DFT results

With RPBE, we obtain for ordered Zr0.5Ti0.5O2 (110) (space group Pmc2_1, #26) (3.6 Å film) an ionization potential of 7.1 eV.

With DFT-PBE, we obtain for a two-dimensional structure of ordered GeS0.5Se0.5 (space group P2_1/m, #11) (2 layers) an ionization potential of 4.7 eV. Measurements on GeS0.5Se0.5 (alloy, Pnma) find an ionisation energy of 5.6 eV (XPS).

Calculations on the (001) surface of gamma-SnF2 (space group P41212) (6.1 Å film) with DFT-HSE06 yield an ionization potential of 6.5 eV.

Calculations on Hg2ZnTe3 (010) (space group Imm2, #44) (20.6 Å film) with DFT-PBE yield an ionization potential of 5.0 eV.

Calculations on wurtzite boron monophosphide (10-10) (space group P6_3mc, #186) (16.5 Å film) with PBE+D4 yield an ionization potential of 5.0 eV.

Calculations on a (11-20)-oriented surface of NaBiS2 (sodium bismuth disulfide) (space group R-3m, #166) (4.0 Å film) with PBE+D3 yield an ionization potential of 4.6 eV.

With PW91, we obtain for a (010)-oriented surface of Ta2O5 (ditantalum pentoxide) (space group Cmmm, #65) (13.0 Å film) an ionization potential of 5.6 eV.

Calculations on a (110)-oriented surface of hafnon (hafnium(IV) silicate) (7.0 Å film) with DFT-r2SCAN yield an ionization potential of 8.2 eV.